Simulation summary

formula; space group; functional; result; lab value
orthorhombic AgTe3I; Pmna, No. 53; r2SCAN+rVV10; "density 6.01 g/cm³; energy above competing phases 2 meV/atom; cohesive energy 2.54 eV/atom"; -
tetragonal K2CuAgC4; P42/mnm, No. 136; DFT (r2SCAN); formation energy 0.29 eV/atom; -
rhombohedral BaSnS2; R-3m, No. 166; r2SCAN+rVV10; formation energy -1.38 eV/atom; -
portlandite (CaO2H2); -; DFT-PBE; volume 11.4 Å³/atom; volume = 10.96 Å³/atom (diffraction)
orthorhombic GdV2B6; Immm, No. 71; DFT-PBE; "density 6.17 g/cm³; energy above competing phases 30 meV/atom; cohesive energy 6.46 eV/atom; states at Fermi level 0.41 per eV per atom"; -
rhombohedral Gd7Pt6Bi7; R3, No. 146; DFT (r2SCAN); net magnetic moment 0.35 μB/atom; -
tetragonal Pd5GeP; P4/mmm, No. 123; DFT (r2SCAN); volume 14.9 Å³/atom; -
monoclinic Cs6Cd2O5; C2/m, No. 12; r2SCAN+rVV10; calculated band gap 1.79 eV; -
tetragonal CeCuAs2; P4/nmm, No. 129; DFT-PBE; "density 7.43 g/cm³; energy above competing phases -40 meV/atom; cohesive energy 4.29 eV/atom; states at Fermi level 1.31 per eV per atom"; -
cubic Lu13Ni6; Im-3, No. 204; DFT (r2SCAN); volume 23.0 Å³/atom; -
hexagonal Ru2B; P63/mmc, No. 194; DFT (r2SCAN); formation energy -0.18 eV/atom; -
orthorhombic Li2BeF4; Pbam, No. 55; DFT (r2SCAN); "density 2.93 g/cm³; energy above competing phases 141 meV/atom; cohesive energy 4.69 eV/atom"; -
orthorhombic YFe3Co2; Cmmm, No. 65; DFT (r2SCAN); formation energy -0.10 eV/atom; -
triclinic SbAsTe3; P1, No. 1; r2SCAN+rVV10; formation energy -0.01 eV/atom; -
Zr2CoH5; I4cm; DFT (r2SCAN); volume 8.4 Å³/atom; Zr2CoH5 (P4/ncc): volume = 8.40 Å³/atom (diffraction)
NaSrFeIrO6; R3; PBE0; net magnetic moment 0.00 μB/atom; -